First-principles data

crystal	symmetry	system	method	remark	result	measured
Nb8Au	I4/mmm	+1% biaxial strain in the (001) plane	OFR2	-	electronic DOS in a window of about ±0.2 eV centered on the Fermi energy 0.906 states/eV per atom	-
AuPt5P	P4/mmm	-	r2SCAN	-	single-crystal elastic constant C33 314.9 GPa; single-crystal elastic constant C44 40.38 GPa; polycrystalline Poisson's ratio ν (Hill average) 0.392; longitudinal sound velocity v_l (polycrystalline) 4.081 km/s; shear sound speed (polycrystalline) 1.723 km/s; θ_D from the mean sound velocity 231.9 K	-
NbSr3N3	Cmcm	-	PBEsol	doubtful	harmonic average of the effective mass of holes over crystal directions 1.277 mₑ	-
Ga2MgTe4	I422	-	r2SCAN	-	volume 30.0 A^3/atom	-
InAgIrMg	F-43m	-	r2SCAN	-	electronic DOS in a window of about ±0.4 eV centered on the Fermi energy 0.378 states/eV per atom	-
ordered Sn0.75Ge0.25Te	P2/c	uniaxially strained by -1.5% along [001]	MACE-MPA-0 (machine-learned potential)	-	volume 31.1 A^3/atom	-
H8Fe3P2O12	P21/c	-	PBEsol	-	volume 8.8 A^3/atom	volume = 8.92 Å³/atom (4 K, diffraction)
BiCaCsBr6	P-31c	-	PBEsol+D3(BJ)	-	calculated E_g 3.67 eV	-
CoRh2ScB	P4/mmm	-	LDA	-	total magnetic moment per atom 0.15 μ_B/atom	-
SnFeMn	Pnma	biaxial ε_∥ = -1.2%, (001) plane	PBEsol	-	volume 14.3 A^3/atom	-
VZrHfTe6	R3	-	rVV10	-	density 6.733 g/cm3; ⟨d_NN⟩ 2.832 Å; lattice parameter a 6.797 Å; cell length c 20.09 Å; mean bond length between the Te site and its 3 nearest neighbours 2.874 Å	-
BiOsSr2O6	R-3	-	r2SCAN	-	G_VRH 36.75 GPa; Young's modulus (Voigt–Reuss–Hill average) 101.2 GPa; single-crystal elastic constant C11 228.7 GPa; single-crystal elastic constant C12 123.7 GPa; single-crystal elastic constant C13 91.14 GPa; single-crystal elastic constant C33 184.6 GPa	-